Computed values

[HSE06] NbTaGa₂Ba₂O₁₀ (P1̄): calculated band gap = 4.69 eV
[HSE06] TaKO₂ (P6₃/mmc): calculated band gap = 1.99 eV
[HSE06] chalcopyrite AlAgTe₂, +1.6% axial strain along [110] at fixed cross-section: calculated band gap = 1.99 eV [measured: unstrained AlAgTe2 (I-42d): band gap 2.27 eV]
[HISS] Pd₂ReTi₃ (P4/mmm), lattice fixed to that of Ti₃ReNi₂: calculated band gap = 0.00 eV
[OFR2] Al₃PSb₂ (P3m1), lattice fixed to that of Ga₃PSb₂: calculated band gap = 0.58 eV
[B1WC] TiCsO₆Cl (P312), ε_biax = +2.4% in the (0001) plane: calculated band gap = 2.55 eV
[DD-PBE0] BN (Fmm2), +1.8% shear strain between [001] and [010]: calculated band gap = 5.50 eV [measured: unstrained BN (hexagonal, P63/mmc): band gap 5.96 eV (indirect)]
[HSE06] K₃SbSe₃ (R3m), lattice fixed to that of K₃SbTe₃: calculated band gap = 2.87 eV
[GW (G₀W₀@r2SCAN)] PbSn₂SiO₈ (Imm2), lattice fixed to that of Sn₂GeSiO₈: calculated band gap = 3.33 eV
[PBEsol+D3] La₂O₂ClI (P4mm) (remark: doubtful: it relaxed to a cell whose proportions differ from the given one's by over 8%): calculated band gap = 3.38 eV
[HSE06] Hg₃BeS₄ (I4̄2m): calculated band gap = 1.39 eV
[HSE06] Mo₂ZrHfN₄ (P2/m): calculated band gap = 0.00 eV
[PBEsol] hP12-WB₂: calculated band gap = 0.00 eV [measured: band gap 0 eV (metallic, no gap)]
[r²SCAN] RuLaGe (P4/nmm): calculated band gap = 0.00 eV
[HSE06] cubic BAs: calculated band gap = 1.92 eV [measured: band gap 1.8 eV (approximate value)]
[r²SCAN] cubic NiIrSr₂O₆: calculated band gap = 0.61 eV
[HSE06] CaO: calculated band gap = 5.31 eV [measured: band gap 7.0 eV (NaCl type, approximate value)]
[HSE12+SOC] Pd₂CaGeSi (I4mm): calculated band gap = 0.00 eV
[DD-PBE0] RbCs₃Fr₂H₆ (Cm): calculated band gap = 4.41 eV
[mBJ] SnIrTe (P2₁/c): calculated band gap = 0.17 eV
[HSE06] wurtzite ZnS: calculated band gap = 3.35 eV [measured: band gap 3.91 eV (2H, 2 K, gap at Gamma)]
[HISS] Mn2Fe2N (P4/mmm): calculated band gap = 0.00 eV
[HSE06] AlRuW (P3₁12), lattice fixed to that of WCuAl: calculated band gap = 0.00 eV
[MS2] MoTaSi (P6̄2m): calculated band gap = 0.00 eV
[r2SCAN0] Ca₃GeO (Imma): calculated band gap = 1.32 eV [measured: optical gap 0.8 eV (from a Tauc plot for a direct gap, at room temperature, by diffuse reflectance, on a pressed powder)]
[PBEsol+D3] Ga4AsSb3 (I-42m) (remark: doubtful: so small a gap may close between the k-points): calculated band gap = 0.10 eV [measured: GaAs0.25Sb0.75 (alloy, F-43m): band gap 0.68 eV (polycrystal, 300 K, optical)]
[rSCAN] Al2GaB2P5 (Cm), +4.5% uniaxial strain along [010], other dimensions held: calculated band gap = 1.03 eV
[r²SCAN] AuKI₂ (C2/m): calculated band gap = 3.43 eV
[HSE06] Ir₃TiSc₂ (P2/m): calculated band gap = 0.00 eV
[evGW@r2SCAN] AuLaOS (P4/nmm): calculated band gap = 1.40 eV
[HSE06] GaTiN₂ (P4/mmm): calculated band gap = 0.00 eV
[r²SCAN] AlAgRb₂I₆ (Fm3̄m): calculated band gap = 0.41 eV